First-principles data

compound; symmetry; case; method; remark; result; lab value
SnGe2SeTe2; P3m1; -; PET-MAD-S 1.6 (machine-learned potential); -; volume 28.3 Å³/atom; -
InGaS2; R3m; 2D form, 3-layer-thick film; DFT (LDA); doubtful; ionization energy 6.37 eV; -
Pd5CaSe; P4/mmm; substitutional Al impurity at the Ca site, 1 in every 4 substituted; DFT-PBEsol; -; density of states within about 0.4 eV of the Fermi level 0.363 states/eV per atom; -
Sr2AuC; -; film, in (001) orientation,, thickness ≈ 10 Å, Hg substituted for the outermost Au; r²SCAN+D3(BJ); -; work function 2.84 eV; -
Ba2CaWO6 (barium calcium tungstate); I4/m; substitutional K impurity at the Ba site, 1 in every 6 substituted; PW91; doubtful: it includes the strain energy of another functional's geometry; substitution energy 4.27 eV; -
HfSnO4(001) slab; P2/c; film 5.3 angstroms in thickness; DFT-PBE; -; computed smallest direct gap 2.035 eV; -
In4AsSb2P; Pm; -; DFT (LDA); -; energy of formation -0.12 eV/atom; -
Hf2TiSnS8; Cm; 2D form, thickness 1 layer; PET-OMat-S+D3(BJ) (machine-learned potential); -; cleavage energy 0.39 J/m2; -
BaFe2S3(110) slab; Cmcm; film 20.3 angstroms in thickness; DFT-PBE; doubtful; surface energy 0.32 J/m2; -
InGaNAs(11-20) slab; R3m; film 3.6 angstroms in thickness; DFT-PBEsol; -; surface energy 0.08 J/m2; -
KCrS2 (potassium chromium disulfide); R-3m; -; DFT (LDA); -; largest spin moment on one atom 3.035 μB; ordered moment 3.04 μB (powder, for Cr, neutron diffraction)
3C-SiC; F-43m; (110) surface, 10.9 Å film, hydrogen-capped; RPBE+D3; -; ionization energy 5.01 eV; -